Calculated properties

Within r²SCAN, Cu1 Mn1 Rb1 Se2 (103) (I-4m2) (remark: may be polar) is found to have a surface energy of 0.39 J/m2. Rh2 S6 Si1 Zn1 (I4_1/amd) was studied in r2SCAN+rVV10, where its net magnetic moment equals 0.00 μB/atom. Within r2SCAN+rVV10, GaSnO2 (Immm) is found to have a density of 5.98 g/cm³, an energy above competing phases of 151 meV/atom and a cohesive energy of 4.61 eV/atom. Within r2SCAN+rVV10, Bi2 Ir3 Ta3 (R3m) is found to have a net magnetic moment of 0.00 μB/atom. Within r2SCAN+rVV10, Ga1 Ge2 In1 Te1 (107) (Imma) is found to have a surface energy of 0.75 J/m2. Within r²SCAN, Cd1 I4 Sr1 (110) (Cmcm) is found to have a surface energy of 0.08 J/m2. Within r²SCAN, Y5Si2 (P1) is found to have a volume of 27.1 Å³/atom. Cu2CTe3 (P21/m) was studied in r2SCAN+rVV10, where its density equals 6.44 g/cm³, its energy above competing phases equals 33 meV/atom, its cohesive energy equals 3.93 eV/atom and its states at Fermi level equals 0.25 per eV per atom. Within r2SCAN+U, Mn1 O6 Sr1 W1 (P2_1/m) is found to have a density of 5.29 g/cm³ and an energy above competing phases of 132 meV/atom. perovskite NdRhO3 was studied in HSE (remark: 4f levels left out), where its calculated least direct gap equals 2.27 eV and its calculated band gap with spin-orbit coupling equals 2.25 eV. O5 Pt1 Zn3 (Pmn2_1) was studied in r²SCAN, where its calculated least direct gap equals 1.26 eV. Ba2 Hf1 O5 Ra1 (P4mm) was studied in r²SCAN, where its volume equals 18.3 Å³/atom. Within r2SCAN+D4, Au1 Bi2 Ir1 Y2 (P-4m2) is found to have a calculated band gap of 0.00 eV. B3 Li2 N3 O1 (Pm) was studied in r²SCAN, where its net magnetic moment equals 0.00 μB/atom. Within r²SCAN, Bi2 O7 Tc2 (Ima2) is found to have a largest atomic moment of 1.62 μB, a magnetisation of 0.00 T and a lead of parallel spins over the best other order of -128 meV per magnetic atom. YPtB (Pbca) was studied in r²SCAN, where its density equals 9.17 g/cm³, its cohesive energy equals 6.15 eV/atom and its states at Fermi level equals 0.284 per eV per atom. Within r2SCAN+U, MnFe3In3GaO12 (C2/c) is found to have a net magnetic moment of 0.05 μB/atom. Within HSE, B2 Ge2 O7 (C2/m) is found to have a calculated band gap of 4.72 eV. Within r²SCAN, Co2 Ga1 Mg1 (Fm-3m) is found to have a gain of a spin spiral over the lowest collinear order of 0.0 meV per magnetic atom, a twist of the spin spiral of 0 ° per nm and an angle from collinear of the spiral's nearest spins that turn of 0.00 °. Within r2SCAN+rVV10, Al2 Ga1 Mo1 Te6 (P-42m) is found to have a net magnetic moment of 0.00 μB/atom. Mn1 Mo1 (Fd-3m) was studied in r²SCAN, where its formation energy equals 0.11 eV/atom. Within r2SCAN+U, Al2 Li1 Mo3 O8 (R-3m) is found to have a net magnetic moment of 0.00 μB/atom. Within r²SCAN, Ag3 O4 V1 (Pnma) is found to have a volume of 15.2 Å³/atom. Measurements on Ag3 O4 V1 (C2/c) find a volume of 14.58 Å³/atom (100 K, diffraction). Within r²SCAN, β-Nb2C is found to have a bulk modulus of 251 GPa.